First-principles data

WC run on magnesium manganese selenide MgMnSe2 (P-4m2, #115), at 3 GPa finished: magnetic moment = 1.25 μB/atom
r²SCAN+D3(BJ) run on C9H14Cl6N2O4 (P21, #4) finished: calculated smallest direct gap = 4.273 eV
LDA run on magnesium yttrium nitride Mg2Y6N (Fm-3m, #225), -0.8% biaxial strain in the (001) plane finished: density of states within about 0.2 eV of the Fermi level = 1.240 states/eV per atom
vdW-DF run on ZnHg3S4 (P-43m) (remark: doubtful: the gap is so narrow that the bands may be crossed or inverted) finished: calculated smallest direct gap = 0.036 eV
HSE06+D3 run on C12H12N2Te2 (P-1), at 1 GPa finished: volume = 10.8 Å³/atom [measured: C12H12N2Te2 (P-1) at ambient pressure: volume = 11.63 Å³/atom (93 K, diffraction)]
HSEsol run on cesium gallium telluride CsGaTe2 (Ama2, #40) finished: calculated smallest direct gap = 2.269 eV
PBEsol run on copper thallium telluride CuTlTe2 (P-4m2, #115) finished: formation energy = -0.07 eV/atom [measured: CuTlTe2 (phase not stated): formation enthalpy = -0.188 eV/atom (298 K, EMF)]
PBEsol run on ZrCoSi3 (Cmmm) (remark: without LO-TO splitting) finished: highest zone-center phonon = 518 cm-1
LDA run on intermetallic CrAu4 (I4/m, #87), spins 120° spiral finished: magnetic moment = 0.00 μB/atom
MS-PBEl run on Ti2NbSiGe5 (C2, #5) finished: density of states within about 0.2 eV of the Fermi level = 0.325 states/eV per atom
HSE06+D3(BJ) run on AsH3 (Ama2) finished: calculated band gap = 4.39 eV
HSE06 run on hafnium zirconium nickel silicide Hf2ZrNi4Si4 (Immm, #71), +1% uniaxial strain along [001] finished: volume = 14.0 Å³/atom
PET-OMat-S (machine-learned potential) run on intermetallic HfPdCuIn (F-43m, #216) finished: volume = 17.2 Å³/atom
PBEsol+DMFT run on intermetallic Nb8Re (I4/mmm, #139), at 12 GPa finished: largest lasting moment of a d shell in the paramagnet = 0.113 μB, largest instantaneous moment of a d shell = 1.728 μB, mass enhancement of the quasiparticles = 1.095
r²SCAN run on Sr3Fe3Si2SbO14 (P321, #150), spins 120° order finished: largest spin moment on one atom = 3.727 μB, energy relative to the parallel start = -27.06 meV per Fe atom [measured: Sr3Fe3Si2SbO14 (P321): ordered moment = 4.31 μB (for Fe, 1.8 K, neutron powder diffraction)]
HSE06+D3(BJ) run on CaSn2Zn3O6 (P4mm) (remark: doubtful) finished: calculated smallest direct gap = 1.857 eV